Simulation summary

1. MgNi4O8 (R-3m), (0001) surface: r²SCAN+U+rVV10 (remark: about 1.9 eV more on a face of like energy; a learned potential puts a cut that couldn't be used 0.11 J/m² lower) semilocal electron affinity 3.73 eV, semilocal ionisation energy 4.48 eV
2. Ag15Cd4O20 (R3c): DFT (r2SCAN) formation energy -0.36 eV/atom
3. Cs2O10Ti3Y2 (C2/c, monoclinic): r²SCAN+U+rVV10 magnetic moment 0.00 μB/atom
4. FLa8O31SiTa7 (P1, triclinic): r²SCANh volume 13.4 Å³/atom
5. B12Li3NaTi4 (R-3m, rhombohedral): DFT (r2SCAN) density 2.90 g/cm³, energy above competing phases 30 meV/atom, cohesive energy 5.67 eV/atom, states at Fermi level 0.16 per eV per atom
6. Cs2PdTe2 (Pmmn, orthorhombic): GLLB-SC calculated excess of the least direct gap over the band gap in GLLB-SC 0.62 eV
7. Ba2Ca3Sb3 (P6_3/mcm, hexagonal): r²SCAN+rVV10 density 4.32 g/cm³, energy above competing phases 84 meV/atom, cohesive energy 3.58 eV/atom
8. Li2PdSn(110) (F-43m, cubic): DFT (r2SCAN) work function 3.96 eV
9. LaO9Ta3(10-2) (P2_1/m, monoclinic): DFT (r2SCAN) ionization potential 6.77 eV
10. Ge6N8Sr (Imm2, orthorhombic): hybrid DFT (HSE06) calculated band gap 4.18 eV
11. Al3Ir8Li3Sn5Ta8 (Cm, monoclinic): DFT (r2SCAN) magnetic moment 0.00 μB/atom
12. YAl3C3 (P63/mmc): evGW0 from r²SCAN least direct gap by evGW0 1.78 eV
13. Pt3Tl (P63/mmc): DFT (r2SCAN) magnetic moment 0.00 μB/atom
14. Y3Rh2 (P4/mbm): DFT-PBEsol shear modulus 30 GPa, Young's modulus 82 GPa
15. Y2AgGa (Fm-3m), neutral Ga vacancy, Ga-rich: DFT (r2SCAN) formation energy 2.55 eV
16. MgO4Zn3 (P-43m, cubic): DD-r²SCANH with spin-orbit coupling calculated band gap 4.17 eV [measured: MgO4Zn3 (alloy, P63mc): band gap 3.83 eV (film, optical absorption)]
17. CsReTe3W2(10-1) (P2_1/m, monoclinic): r²SCAN+rVV10 surface energy 0.27 J/m2
18. N24Re10Ta5Ti (C2/m, monoclinic): DFT-PBEsol volume 10.8 Å³/atom
19. BrCl6Nb3Te (P3m1, trigonal): r²SCAN+rVV10 volume 25.1 Å³/atom
20. BaBe2As2 (I4/mcm), (110) surface: r²SCAN+rVV10 surface energy 0.73 J/m2
21. N4Sc5Zr5 (P-3m1, trigonal): DFT (r2SCAN) formation energy -1.23 eV/atom
22. FeGaPt2 (P2_1, monoclinic): DFT (r2SCAN) bulk modulus 198 GPa
23. CsCaGaTe3 (Cmcm): HSE06+D3 magnetic moment 0.00 μB/atom
24. P4Rh2Sr (I4/mmm, tetragonal): DFT (r2SCAN) bulk modulus 125 GPa
25. B3Hf2NbRh2 (Cmcm, orthorhombic): DFT-PBEsol magnetic moment 0.00 μB/atom
26. TiW4C5 (P-6m2), (10-13) surface: DFT (r2SCAN) surface energy 3.61 J/m2
27. BrCs2 (P4_2/mnm, tetragonal): DFT (r2SCAN) magnetic moment 0.21 μB/atom
28. Mg2Ni2Ta2O9 (P-3c1), neutral O vacancy: r²SCANh change of the net moment by a vacancy 0.00 μB
29. Sc2NiGe6 (Cmmm), (131) surface, no spin: DFT (r2SCAN) work function 4.26 eV
30. BaMgO2 (P3_121, trigonal): hybrid DFT (HSE06) formation energy -2.63 eV/atom
31. MgBeAl2Si2N6 (Pc), interstitial Na: the study of a defect (r²SCAN, against HSE06's band edges) defect's formation energy in mid-gap, under the growth that favours it 4.62 eV, mid-gap cost of interstitial Na from its element 4.62 eV
32. AcClS (Pnma, orthorhombic): r²SCAN+rVV10 bulk modulus 60 GPa